DFT results

- Tm3O4Cl (space group Cmcm): r²SCAN+rVV10 formation energy -3.87 eV/atom
- Sm<sub>2</sub>Zr<sub>2</sub>O<sub>7</sub> (space group Fd-3m, no. 227): HSE (remark: 4f levels left out) computed least direct gap 4.88 eV, computed band gap with spin-orbit coupling 4.83 eV
- K2PbO2 (space group P-1): HSE computed band gap 2.73 eV
- SrCaSi (space group Pnma, no. 62): r²SCAN binding energy of a hydrogen-like donor 8.5 meV, orbital radius of a hydrogen-like donor 33.6 Å, static permittivity that screens a point charge 24.5
- SrAg<sub>8</sub>In<sub>4</sub> (space group I4/mmm, no. 139), (001) face: r²SCAN work function 4.01 eV
- MgO (space group Fm-3m, no. 225): r²SCAN0 volume 9.1 Å³/atom; vs experiment: volume = 9.35 Å³/atom (300 K, diffraction)
- BaMg<sub>2</sub>Cl<sub>6</sub> (space group P-31m, no. 162): r²SCAN+rVV10 net magnetic moment 0.00 μB/atom
- Hf<sub>3</sub>C<sub>2</sub>O (space group C2/m, no. 12): GGA-PBEsol formation energy -1.58 eV/atom
- scheelite-type KTcO4 (space group I41/a), (001) surface: band alignment in G0W0 (on r²SCAN's bands) (remark: about 1.1 eV less on a face of like energy) ionisation energy by G0W0 9.24 eV, electron affinity by G0W0 3.02 eV, margin for making oxygen at pH 7 by G0W0 3.99 eV
- CsAgCO<sub>3</sub> (space group Ibca, no. 73): HSE computed least direct gap 3.98 eV, computed band gap with spin-orbit coupling 3.97 eV
- Mg<sub>2</sub>RuZn<sub>3</sub> (space group R-3m, no. 166), (01-12) face: r²SCAN work function 3.23 eV
- Ba6PtTi5O18 (space group P3m1): HSE volume 13.3 Å³/atom